Calculated properties

α-AlH3 was studied in DFT (r2SCAN), where its calculated smallest valence-to-conduction band separation at the same k-point equals 3.13 eV. Experimentally, AlH3 (R-3c) has an optical gap of 3.72 eV (powder, UV-vis diffuse reflectance absorption edge). GeBrF (space group Pna21) was studied in hybrid DFT (HSE06), where its calculated smallest valence-to-conduction band separation at the same k-point equals 4.41 eV. Within hybrid DFT (HSE06), RbAlF4 (space group Ima2) is found to have a calculated smallest valence-to-conduction band separation at the same k-point of 9.45 eV. Tl2Bi2SnO6 (space group P-3) was studied in hybrid DFT (HSE06), where its calculated smallest valence-to-conduction band separation at the same k-point equals 3.16 eV and its calculated band gap in the presence of spin-orbit coupling equals 2.15 eV. W2O5Cl2 (space group C2/m) was studied in hybrid DFT (HSE06), where its calculated smallest valence-to-conduction band separation at the same k-point equals 3.36 eV. Within r2SCAN+rVV10, SO4Br2 (space group Fdd2) is found to have a calculated smallest valence-to-conduction band separation at the same k-point of 2.74 eV. Within DFT (r2SCAN), Cs3ZnGaO4 (space group P212121) is found to have a calculated smallest valence-to-conduction band separation at the same k-point of 3.22 eV. Within hybrid DFT (HSE06), Li3PO2S2 (space group Pbca) is found to have a calculated smallest valence-to-conduction band separation at the same k-point of 4.98 eV. ThH2Br2 (space group R-3m) was studied in hybrid DFT (HSE06), where its calculated smallest valence-to-conduction band separation at the same k-point equals 3.75 eV. UTi2TeO10 (space group C2/c) was studied in hybrid DFT (HSE06), where its calculated smallest valence-to-conduction band separation at the same k-point equals 3.91 eV. Within hybrid DFT (HSE06), KSnBiAs2 (space group P3m1) is found to have a calculated smallest valence-to-conduction band separation at the same k-point of 0.93 eV. Tb2CdO2Cl4 (space group P-3m1) was studied in hybrid DFT (HSE06) (remark: 4f levels left out), where its calculated smallest valence-to-conduction band separation at the same k-point equals 5.53 eV.